Calculated properties

| Formula | Space group | System | measured | Functional | Remark | Result |
|---|---|---|---|---|---|---|
| ZnGeAsP | #160 | 600 K | - | r2SCAN | metallic, and in good metals electrons carry most of the heat; the lattice part leaves out scattering by electrons, so may be too high | lattice thermal conductivity within one 100 nm grain (a) 6.7 W/(m K); lattice thermal conductivity within one 100 nm grain (b) 6.7 W/(m K); lattice thermal conductivity within one 100 nm grain (c) 3.3 W/(m K) |
| GeSi2S6 | #15 | 600 K | - | r2SCAN | - | cubic forces at classical thermal displacements percent of harmonic 23; four phonon percent of heat carrying phonons scattering 28; tunnelling percent of conductivity 20 |
| Ru3TiO8 | #71 | - | - | r2SCAN | without LO-TO splitting | highest zone-center phonon frequency 736 cm⁻¹ |
| MgCaSrSbP | #36 | - | - | r2SCAN and r2SCAN+rVV10 | signs depend on the cell's orientation | ions' part of the Pockels coefficient (r33) 2.11 pm/V; ions' part of the Pockels coefficient (r42) -0.30 pm/V; ions' part of the Pockels coefficient (r51) 0.15 pm/V; ions' part of the Pockels coefficient (r13) -0.09 pm/V; ions' part of the Pockels coefficient (r23) 0.58 pm/V |
| MgTe | F-43m | holes | - | r2SCAN + SOC | - | Seebeck coefficient at 300 K (doping 1e+18 per cm³) 553 μV/K; Seebeck coefficient at 300 K (doping 1e+19 per cm³) 356 μV/K; Seebeck coefficient at 300 K (doping 1e+20 per cm³) 172 μV/K; Seebeck coefficient at 300 K (doping 1e+21 per cm³) 55 μV/K |
| AgErBaS3 | #12 | - | - | HSE06 | - | electronic permittivity 5.68; refractive index 2.38; birefringence 0.024; reflectance below the gap 0.167; electronic polarisability 21.3 Å³ per formula unit |
| Ga3BN4 | Cm | electrons | - | r2SCAN + SOC | - | highest power factor over relaxation time (300 K) 2.1 ×10¹⁰ W/(m K² s); highest power factor over relaxation time (600 K) 5.8 ×10¹⁰ W/(m K² s); highest power factor over relaxation time (900 K) 10 ×10¹⁰ W/(m K² s) |
| LaZnAsSe | R-3m | at 300 K | - | r2SCAN+rVV10 | - | cubic forces at classical thermal displacements percent of harmonic 23; four phonon percent of heat carrying phonons scattering 7; tunnelling percent of conductivity 4 |
| IrZnTeO6 | #163 | - | - | r2SCAN | - | mean phonon frequency (Zn) 136 cm-1; mean phonon frequency (Ir) 200 cm-1; mean phonon frequency (Te) 232 cm-1; mean phonon frequency (O) 467 cm-1 |
| CuAsO2 | #5 | - | - | r2SCAN | signs depend on the cell's orientation | Pockels coefficient (r52) -0.55 pm/V; Pockels coefficient (r22) -0.52 pm/V |
| Zn3MgS4 | #121 | - | - | r2SCAN | - | Frohlich binding (hole) 57 meV; Frohlich binding (electron) 28 meV |
| La2Pd2O7 | Fd-3m | at 600 K | - | r2SCAN | - | frequency below which heat is carried in 100 nm grains (50%) 81 cm-1; frequency below which heat is carried in 100 nm grains (90%) 248 cm-1 |
| TaY3O7 | #2 | - | TaY3O7 (C2221): volume = 13.17 Å³/atom (diffraction) | r2SCAN | - | volume 13 Å³ per atom |
| K2PdS2O8 | #2 | - | - | r2SCAN | - | mean phonon frequency (K) 121 cm-1; mean phonon frequency (Pd) 187 cm-1; mean phonon frequency (S) 668 cm-1; mean phonon frequency (O) 507 cm-1 |
| LiO2 | #71 | - | - | r2SCAN | - | superconducting temperature at other mu star (0.10) 5.4 K; superconducting temperature at other mu star (0.16) 2.4 K |
| W2Bi2O9 | #60 | - | - | r2SCAN | - | mean phonon frequency (Bi) 102 cm-1; mean phonon frequency (W) 203 cm-1; mean phonon frequency (O) 439 cm-1 |